Calculated properties

Fe2PtCo (space group Pmmm, #47) by SevenNet-l3i5 (machine-learned potential) (remark: without LO-TO splitting) -> highest-frequency Γ mode without LO–TO splitting 302 cm^-1
Zr2Rh4AlAs (space group R-3m) by rVV10 -> formation energy per atom -0.74 eV per atom
NiAgCu2 (space group P2_1/m, #11), (010) biaxial strain, ε∥ = -3%, ε⊥ = 0 by PBEsol -> average DOS within approximately ±0.2 eV of the Fermi level 0.457 states/eV per atom, strain energy 28.82 meV atom⁻¹, mean in-plane stress (negative in compression) -13.08 GPa
MnCoFe3Ni3 (space group P-4m2, #115) by PBE (remark: not the ground state) -> V/N 11.5 Å³ per atom
NbMo3C2N2 (space group P3m1, #156), -1.6% uniaxial deformation along [11-20] by PBEsol -> average DOS within approximately ±0.2 eV of the Fermi level 0.330 states/eV per atom, strain energy 4.533 meV atom⁻¹, uniaxial stress (+ tensile, − compressive) -8.712 GPa
Sn3SeS5, sheet by HSE06@PBE -> calculated lowest direct bandgap 2.513 eV
nitratine (nitrate of soda), external pressure of 2 GPa by PBEsol -> V/N 11.7 Å³ per atom [lab value: NaNO3 (R-3c) at ambient pressure: volume 12.28 Å³/atom (diffraction)]
Cr4Pb2O9F2 (space group C2/m, #12) by r²SCAN -> max. atomic spin moment ms 2.340 Bohr magnetons
AgAu2Sn (space group R3m, #160) by SevenNet-l3i5 (machine-learned potential) (remark: without LO-TO splitting) -> highest-frequency Γ mode without LO–TO splitting 121 cm^-1
rock-salt titanium(IV) carbide (space group Fm-3m, #225), +0.75% biaxial strain parallel to (001) by GFN1-xTB (tight binding) -> V/N 9.9 Å³ per atom [lab value: unstrained TiC (Fm-3m): volume 10.13 Å³/atom (diffraction)]
CsPbBr2Cl (space group P4/mmm, #123), +1% biaxial strain parallel to (110) by HSE06 -> calculated VBM–CBM gap 1.95 eV [lab value: unstrained CsPbBr2Cl (phase not stated): band gap 2.57 eV (polycrystal)]
MnFe2Sn (space group P4/mmm, #123) by PBEsol -> average DOS within approximately ±0.4 eV of the Fermi level 1.009 states/eV per atom, spin polarization around the Fermi energy -4.15 %, max. atomic spin moment ms 2.759 Bohr magnetons
Zr6CoAl2 (space group P-62m, #189), +4.5% strain along [11-20], no Poisson relaxation by PBEsol -> average DOS within approximately ±0.2 eV of the Fermi level 1.175 states/eV per atom, strain energy 22.25 meV atom⁻¹, uniaxial stress (+ tensile, − compressive) 7.698 GPa
BaMg2Bi2 (space group P-3m1), +3% biaxial strain in the (0001) plane by PBE0 -> calculated VBM–CBM gap 1.38 eV
AgInCr4Se8 (space group F-43m, #216), -2.25% biaxial strain parallel to (111) by LDA -> net magnetization 0.85 μB per atom
TlSe-type In0.5Ga0.5Te by PET-MAD-S 1.6 (machine-learned potential) (remark: doubtful: it includes the strain energy of another functional's geometry) -> energy relative to the P3m1 phase 89.11 meV atom⁻¹
InTe (space group P63/mmc), on the lattice of InSe by PET-MAD-S 1.6+D3(BJ) (machine-learned potential) -> frequency of the lowest Γ-point optical mode (negative values denote imaginary frequencies) 20.92 cm^-1
ZrWAlC (space group P3m1, #156), ordered P3m1 structure with 33% unlike-atom pairs by rSCAN (remark: doubtful: it includes the strain energy of another functional's geometry) -> relative energy E_rel (reference: P-6m2 ordering) -20.18 meV atom⁻¹
trigermanium tetranitride (space group I-43d, #220), (110) biaxial strain, ε∥ = -2.25%, ε⊥ = 0 by PBE (remark: doubtful) -> hole effective mass (harmonic mean over directions) 1.855 m_0, strain energy 17.06 meV atom⁻¹
ordered Sn0.5Ge0.5Sb2Te4, sheet by SCAN -> ionization potential (IP) 4.71 eV
CoNi2Ge6 (space group I4/mmm, #139) by PBEsol -> mass per unit volume 7.572 g/cm^3, average nearest-neighbour interatomic distance 2.430 Å, cell length a 3.993 Å, unit cell dimension c 16.83 Å, mean first-shell distance ⟨R⟩ for the Ge site 2.627 Å
NaAg2NbS4 (space group I-42m, #121) by HSE06@PBE -> calculated VBM–CBM gap 2.00 eV
WHf2SiO8 (space group Imm2, #44) by PBE -> average DOS within approximately ±0.4 eV of the Fermi level 0.324 states/eV per atom
diantimony tritelluride, sheet by PBEsol -> electron affinity 4.30 eV
MoRe3S4Te4 (space group R3m, #160), +3% biaxial strain parallel to (0001) by PBE -> V/N 23.0 Å³ per atom
Pb2TiSiO6 (space group Fm-3m, #225) by MACE-MPA-0 (machine-learned potential) -> frequency of the lowest Γ-point optical mode (negative values denote imaginary frequencies) 50.74 cm^-1
Ag4PdAuSn2 (space group Pm, #6), in the Ag4PdNiSn2 lattice by PBEsol -> average DOS within approximately ±0.2 eV of the Fermi level 0.297 states/eV per atom
MnAu2 (space group I4/mmm, #139), +1.6% biaxial strain parallel to (001) by rSCAN -> average DOS within approximately ±0.2 eV of the Fermi level 0.339 states/eV per atom, ⟨vF⟩ 8.292 10⁵ m/s, spin polarization around the Fermi energy -19.10 %, max. atomic spin moment ms 4.130 Bohr magnetons, strain energy 2.238 meV atom⁻¹, mean in-plane stress (negative in compression) 2.070 GPa [lab value: unstrained MnAu2 (CaC2 type, I4/mmm): ordered moment 3 μB (for Mn)]
NaLiMn2O4 (space group P2) by PBE -> net magnetization 0.00 μB per atom
ordered InBr0.5I0.5 (space group Cm, #8), -2% biaxial strain parallel to (001) by HSE06@PBE -> calculated lowest direct bandgap 1.020 eV
AgPd2FeO4 (space group C2/m, #12) by PBEsol -> net magnetization 0.23 μB per atom
NaCdP (space group P6_3mc, #186) by PET-MAD-S 1.6 (machine-learned potential) -> frequency of the lowest Γ-point optical mode (negative values denote imaginary frequencies) 32.81 cm^-1